First-principles data

IPW (P63mc, hexagonal) was studied in PBE+D3(BJ), where its C33 equals 154.7 GPa and its C44 equals 51.33 GPa.

Within GGA-PBEsol, the (010) surface of InAl3AsBi3 (Cm) (4.4 Å film) is found to have an electron affinity (EA) of 3.58 eV.

Within GGA-PBE, the (11-20) surface plane of CdSe (P63/mmc, hexagonal) (6.1 Å film) is found to have an IP of 5.75 eV. When CdSe (wurtzite, P63mc) is measured, the ionisation energy is 6.5 eV.

As3Fe4Li4P (Amm2, orthorhombic) was studied in LDA (remark: doubtful: it includes the strain energy of another functional's geometry), where its E_f equals -0.60 eV per atom.

Within LDA, As substituting for S (site 2 of 2) in Mg3S2Se (P3m1) (1 in 8) (remark: doubtful) is found to have a total magnetization of the cell of 0.998 Bohr magnetons.

Within AM05, the (11-20) surface plane of GaInP2 (P3m1, trigonal) (4.0 Å film) is found to have an electron affinity (EA) of 3.52 eV.

A neutral Na-on-Al antisite in α-NaAlO2 (R-3m) (under +1.2% of biaxial strain in the (0001) plane (on the ordered crystal's own axes), 28-atom cell, from the pure elements) was studied in r²SCAN+rVV10 (remark: doubtful: it includes the strain energy of another functional's geometry), where its formation energy equals 8.54 eV.

Within LDA, O2Sn (P63mc, hexagonal) is found to have an average volume per atom of 12.5 Å^3/atom. In experiments on O2Sn (P42/mnm), the volume is 11.91 Å³/atom (diffraction).

A neutral Cr-on-Cu antisite in CuCrS2 (R3m) (28-atom cell, from the pure elements) was studied in SevenNet-0 (machine-learned potential), where its formation energy equals 0.21 eV.

cubic AlP was studied in PBEsol+D3(BJ), where its theoretical band-gap energy equals 1.49 eV. In experiments on it, the band gap is 2.45 eV (300 K, indirect absorption edge).

Within HSE06@PBE, CCsNS (Pnma, orthorhombic) is found to have a theoretical band-gap energy of 5.52 eV.

Sc2Ga3AlN6 (Cm) was studied in MACE-MPA-0 (machine-learned potential), where its E_f equals -0.97 eV per atom.